Task: estimate the PBEsol result for Sc4CSeS2 (space group Cmmm).
Answer: aggregate compressional wave velocity V_P 7.217 km/s, polycrystalline shear wave velocity 4.336 km/s and elastic Debye temperature θ_D 561.0 K

Task: estimate the PBEsol result for Cu10PtAg (space group I4/mmm).
Answer: aggregate compressional wave velocity V_P 4.720 km/s, polycrystalline shear wave velocity 2.171 km/s and elastic Debye temperature θ_D 317.1 K

Task: estimate the MS0 result for Pt2MoSi3 (space group Pmc2_1).
Answer: volume 14.5 Å³ per atom
In the lab, Pt2MoSi3 (Pmc21) shows a volume of 14.57 Å³/atom (293 K, diffraction).

Q: What does PBEsol give for AlHgCdAgS4 (space group Ama2)?
A: The ΔH_f is -0.52 eV per atom.

Q: What does HSE12s give for a lead-for-palladium substitution (Pb_Pd) (site 2 of 2) in D022 InPd3 (1/24 substitution)?
A: The electronic DOS in a window of about ±0.4 eV centered on the Fermi energy is 0.281 states/eV per atom.

Q: What does r2SCAN give for Ga2AlCd3As3Se3 (space group Cm)?
A: The polycrystalline shear wave velocity is 2.333 km/s and the elastic Debye temperature θ_D is 263.6 K.

Task: estimate the PBEsol result for a (100) film of PtIr2Fe (approximately 8 Å thick, with Co on the outermost Fe sites).
Answer: net magnetization 0.71 μB/atom

Task: estimate the rVV10 result for HfP2O6F2 (space group P-3m1).
Answer: volume 13.8 Å³ per atom

Task: estimate the optPBE-vdW result for Ag substituting for Pd (site 3 of 3) in Pd8SbP2 (space group C2/m) (12.5% Ag).
Answer: electronic DOS in a window of about ±0.4 eV centered on the Fermi energy 0.392 states/eV per atom

Q: What does LDA give for Ni2Ge (dinickel germanide) (space group P6_3/mmc)?
A: The electronic DOS in a window of about ±0.4 eV centered on the Fermi energy is 0.540 states/eV per atom.

Q: What does rev-vdW-DF2 give for a sheet of PdSeICl (space group P-1) (2 layers) (remark: doubtful: the cells may differ in a second way, such as a distortion that only some of them made, so their differences needn't come from the stated change)?
A: The ionisation energy is 5.97 eV.

Q: What does PBEsol give for GaRuMg2 (space group P6_3/mmc)?
A: The elastic stiffness constant C33 is 111.2 GPa, the elastic stiffness constant C44 is 41.79 GPa, the ν (Hill average) is 0.318, the aggregate compressional wave velocity V_P is 5.213 km/s, the polycrystalline shear wave velocity is 2.696 km/s and the elastic Debye temperature θ_D is 347.3 K.

Task: estimate the PBEsol result for Sc3CuAg2Se6 (space group P-31m) (remark: doubtful: the gap is so narrow that the bands may be inverted).
Answer: orientationally averaged effective hole mass (harmonic average) 0.229 m₀

Q: What does r2SCAN give for In2KCsF6 (space group R3)?
A: The density ρ is 4.352 g/cm^3, the mean distance to the closest neighbouring atom is 2.292 Å, the length of lattice vector a is 6.623 Å, the unit cell dimension c is 15.54 Å, the mean nearest-neighbour (NN) distance of potassium for a coordination number of 6 is 2.782 Å and the mean nearest-neighbour (NN) distance of cesium for a coordination number of 6 is 3.090 Å.

Q: What does HSE06 give for an aluminum-for-cadmium substitution (Al_Cd) (site 3 of 6) in ZnCd6STe6 (space group P1) (1/12 substitution) (remark: doubtful: it includes the strain energy of another functional's geometry)?
A: The substitution energy is 1.16 eV.

Task: estimate the r2SCAN+SOC result for a titanium-for-tantalum substitution (Ti_Ta) in Ni9TaSb2 (space group P4/mmm) (1/4 substitution) (remark: doubtful: it includes the strain energy of another functional's geometry).
Answer: substitution energy -0.59 eV

Task: estimate the LDA result for Nb5Te4 (space group I4/m).
Answer: electronic DOS in a window of about ±0.2 eV centered on the Fermi energy 0.629 states/eV per atom

Q: What does LDA give for a (11-20) slab of InAuZr (space group P6_3mc) (6.9 Å thin film)?
A: The work function is 4.71 eV.

Task: estimate the r2SCAN result for a neutral hafnium-on-rhodium antisite (Hf_Rh) in GaRh2Hf (space group P4/mmm) (32-atom supercell).
Answer: mean outward relaxation of the nearest neighbours around the defect 0.054 Å and greatest distance moved by any host atom 0.088 Å

Q: What does PBEsol give for a (11-20) slab of HfBaP2 (space group R-3m) (5.8 Å thin film)?
A: The work function is 3.39 eV.

Q: What does PBEsol+D3 give for SrBaSO (space group I-4m2)?
A: The electron effective mass is 0.43 m₀.

Q: What does PBEsol give for V3Ba2O9 (space group P2_1)?
A: The calculated largest energy gap near the Fermi level is 1.818 eV and the calculated energy gap between occupied and unoccupied states is 0.031 eV.

Q: What does PET-MAD-S 1.6 (machine-learned potential) give for PtTa8 (space group Fmmm)?
A: The volume is 17.6 Å³ per atom.

Q: What does r2SCAN+D3(BJ) give for a sheet of B2S2O9 (space group C2) (3-layer)?
A: The electron affinity χ is 2.08 eV.

Q: What does r2SCAN give for Sn substituting for Ti (site 4 of 4) in HfZr2Ti5N4 (space group Pmm2) (1 in 15)?
A: The electronic DOS in a window of about ±0.4 eV centered on the Fermi energy is 0.497 states/eV per atom.

Task: estimate the vdW-DF3-opt2 result for Sb substituting for Se in Au3VSe4 (space group P-43m) (1 in 16) (remark: doubtful: it includes the strain energy of another functional's geometry).
Answer: substitution energy 0.69 eV

Q: What does r2SCAN+D3(BJ) give for a sheet of Hf3Te2 (space group I4/mmm) (1 layer)?
A: The mean distance to the closest neighbouring atom is 2.943 Å, the geometric thickness (center to center of the outermost atoms) is 6.054 Å and the length of lattice vector a is 3.683 Å.

Task: estimate the r2SCAN result for ScZrTiAl (space group P4/nmm).
Answer: volume 19.7 Å³ per atom

Q: What does PBEsol give for CoFeGe4 (space group Cmmm)?
A: The electronic DOS in a window of about ±0.4 eV centered on the Fermi energy is 0.497 states/eV per atom, the spin polarization P close to the Fermi level is 8.46 % and the maximum atom-resolved spin moment is 0.242 Bohr magnetons.

Task: estimate the LDA result for the (0001) surface of IrPt3Ni3 (space group R-3) (8.6 Å film) (remark: doubtful: it includes the strain energy of another functional's geometry).
Answer: E_surf 2.52 J/m^2

Q: What does LDA give for BaCrS3 (space group P63/mmc)?
A: The electronic DOS in a window of about ±0.4 eV centered on the Fermi energy is 0.603 states/eV per atom, the spin polarization P close to the Fermi level is 53.66 % and the maximum atom-resolved spin moment is 1.795 Bohr magnetons.

Task: estimate the r2SCAN result for a (10-11) slab of Sn4NiPd2 (space group R-3m) (14.4 Å thin film).
Answer: E_surf 0.83 J/m^2